As measured, KH2PO4 (I-42d) has a refractive index of 1.51 (at 579 nm, in the basal plane, 293 K). When KH2PO4 in P2/c is calculated with r²SCAN shifted to the HSE06 gap, the principal refractive index at 589 nm (61° from a) is 1.48, the refractive index along the b axis at 589 nm is 1.49 and the n(589 nm) at 15° from c is 1.54.
We ran r²SCAN+rVV10 on triclinic C23H28NO3P in P1 and found that its elastic tensor component C11 is 17.4 GPa, its elastic tensor component C12 is 6.3 GPa, its elastic tensor component C13 is 6.4 GPa, its elastic tensor component C22 is 19.7 GPa, its elastic tensor component C23 is 13.3 GPa and its elastic tensor component C33 is 19.8 GPa.
We ran DFT-r2SCAN on rhombohedral Cr2RhC in R3m and found that its CIELAB lightness is 85, its CIE 1976 a* coordinate is 0.00, its CIELAB b* is 3 and its C* value in CIELAB color space is 3.
We ran DFT-r2SCAN on La2Ag3Al in Fmmm and found that its mean atoms-in-molecules (AIM) charge on La is 1.41 e, its mean atoms-in-molecules (AIM) charge on Ag is -0.98 e and its mean atoms-in-molecules (AIM) charge on Al is 0.10 e.
We ran DFT-r2SCAN on orthorhombic Sr2MnZrS5 in Cmc21 and found that its electron effective mass m* is 0.67 m0.
We ran DFT-r2SCAN on orthorhombic Cu2TiSn in Pmmn and found that its CIELAB lightness is 72, its CIE 1976 a* coordinate is 4, its CIELAB b* is 4 and its C* value in CIELAB color space is 6.
We ran DFT-r2SCAN on Mg3PtAu in Fmmm and found that its imaginary part of the interband dielectric function at 0.5 eV is 96, its imaginary part of the interband dielectric function at 0.75 eV is 34, its imaginary part of the interband dielectric function at 1 eV is 18, its imaginary part of the interband dielectric function at 1.25 eV is 18, its imaginary part of the interband dielectric function at 1.5 eV is 20 and its imaginary part of the interband dielectric function at 2 eV is 12.
When trigonal SrMgPd2Ga2 in P-3m1 is calculated with DFT-r2SCAN, the Sr-4d N(EF) per eV per Sr atom is 0.41, the Pd-4d N(EF) per eV per Pd atom is 0.23, the Ga-4s N(EF) per eV per Ga atom is 0.054 and the Ga-4p N(EF) per eV per Ga atom is 0.77.
We ran DFT-r2SCAN on tetragonal Mg5PtIn in P4/mmm and found that its unscreened free-carrier plasma energy ħω_p is 6.06 eV, its smallest principal value of unscreened ħω_p is 5.65 eV, its lowest plasmon energy ħω_pl is 11.81 eV, its Q_LSP (−ε′/ε″) at 633 nm is 0.50, its percentage of solar radiation absorbed by an opaque slab is 27 % and its luminous transmittance T_lum for a 10 nm thin film is 22 %.
When trigonal CsTlPbBr6 in P312 is calculated with DFT-HSE06, the computed energy gap is 2.20 eV.
When triclinic Na2HfSi2O7 in P-1 is calculated with DFT-HSE06, the computed smallest direct gap is 6.48 eV, the computed Eg^SOC is 6.48 eV and the computed direct gap Eg,dir with spin-orbit coupling included is 6.48 eV.
When tetragonal Sr2Ag3In4Sn in P-4m2 is calculated with DFT-r2SCAN, the g(EF) is 0.38 per eV per atom.
We ran r²SCAN+rVV10 on monoclinic Ba6IrN in C2/m and found that its bulk modulus B0 is 15 GPa.
When rhombohedral Na4Ce3NpS8 in R-3m is calculated with DFT-r2SCAN, the opposite-spin valence band edge below the VBM is 2.15 eV and the spin splitting between the conduction band edges is 0.31 eV.
When Fr2LiAsS4 in Cmc21 is calculated with r²SCAN+rVV10, the ΔHf is -1.03 eV atom⁻¹.
When hexagonal LuOs3B2 in P6/mmm is calculated with DFT-r2SCAN, the shear modulus μ is 136 GPa, the Young's modulus is 350 GPa, the Poisson's coefficient ν is 0.29, the crystal density is 16.2 g/cc, the incompressibility K is 280 GPa and the universal anisotropy index A^U is 0.22.
We ran r²SCAN+U on monoclinic Ge2VO6 in P21/c and found that its ⟨V_Bader⟩(Ge) is 7.4 Å3, its ⟨V_Bader⟩(V) is 7.1 Å3 and its ⟨V_Bader⟩(O) is 14.9 Å3.
We ran DFT-r2SCAN on hexagonal Ba2LaAu6 in P6/mmm and found that its CIELAB lightness is 72, its CIE 1976 a* coordinate is -3, its CIELAB b* is 12 and its C* value in CIELAB color space is 12.
We ran r²SCAN+rVV10 on Cs3USe4 in P2/c and found that its U–Se nearest-neighbor distance is 2.70 Å and its Cs–Se nearest-neighbor distance is 3.41 Å.
When monoclinic K2PbPuS4 in P2/m is calculated with r²SCAN+rVV10, the electron DOS effective mass is 6.0 m0, the effective density of states in the conduction band at 300 K is 3.7e+20 per cm³, the energy offset of the next same-spin conduction band is 0.06 eV, the hole effective mass is 1.0 m0, the mdh* is 1.3 m0 and the valence band effective density of states Nv at 300 K is 3.5e+19 per cm³.
We ran r²SCAN+rVV10 on triclinic C16H24CaN6O10S4 in P-1 and found that its me* (8° from a*) is 10 m0 and its effective mass of electrons at an angle of 8° to the crystallographic b axis is 13 m0.
When Cs3Dy2YTe6 in C2/m is calculated with r²SCAN+rVV10, the electron effective mass m* is 0.45 m0.
As measured, Cs2CoF6 (Fm-3m) has a volume of 19.68 Å³/atom (diffraction). When cubic cesium hexafluorocobaltate(IV) in Fm-3m is calculated with r²SCAN+U, the atomic volume is 19.6 Å3/atom.
When monoclinic LaCoAl in P21/c is calculated with DFT-r2SCAN, the C_abs/V of a small sphere in water (400–700 nm) is 13 μm²/μm³ and the C_abs/V of a small sphere in water (700–1350 nm) is 5.7 μm²/μm³.